Measurements on unstrained Al2O3 (corundum, R-3c) find a highest zone-centre phonon of 751 cm⁻¹ (ceramic, Raman backscattering).
Q: What does rigid-ion Morse (force field) give for Al2O3 (space group R3m) (-0.75% biaxial strain in the (0001) plane) (remark: without LO-TO splitting)?
A: The maximum zone-center phonon frequency (no LO-TO splitting) is 888 1/cm.

Task: estimate the DFT (PBEsol) result for cubic scandium aluminum nitride ScAl3N4 (space group #215) (at 4 GPa).
Answer: a-axis lattice constant 4.468 Å, density 3.386 g/cm^3, average nearest-neighbour interatomic distance 1.920 Å and mean bond length between the Sc site and its 4 nearest neighbours 2.035 Å

Q: What does GFN1-xTB (tight binding) give for Al3GaAs4 (space group P-43m) (+3% biaxial strain in the (111) plane)?
A: The strain energy is 14.30 meV atom⁻¹ and the average in-plane stress (σxx + σyy)/2 (tensile > 0) is 3.217 GPa.

Q: What does HSE06@PBE give for Li2TaNbO6 (space group Amm2)?
A: The calculated Eg^dir is 5.401 eV.

Q: What does r2SCAN+D3(BJ) give for hexagonal In2TeSe (space group #187)?
A: The a-axis lattice constant is 4.172 Å, the c-axis lattice parameter is 34.83 Å, the density is 5.519 g/cm^3, the average nearest-neighbour interatomic distance is 2.739 Å, the shortest Te–neighbor distance in the first coordination shell is 2.813 Å and the distance from Te to its farthest first-shell neighbor is 2.814 Å.

Task: estimate the HSE06@PBE result for alpha-LiH2N.
Answer: calculated Eg^dir 5.059 eV

Task: estimate the DFT (PBE) result for CaPbTi2O6 (space group P4mm) (+1.5% uniaxial strain along [110]).
Answer: V/N 13.4 Å³ per atom

Q: What does DFT (PBEsol) give for orthorhombic TaWCN (space group #25) (ε_biax = -2% in the (001) plane)?
A: The distance from Ta to its farthest first-shell neighbor is 2.208 Å and the strain along the (001) plane normal is 1.218 %.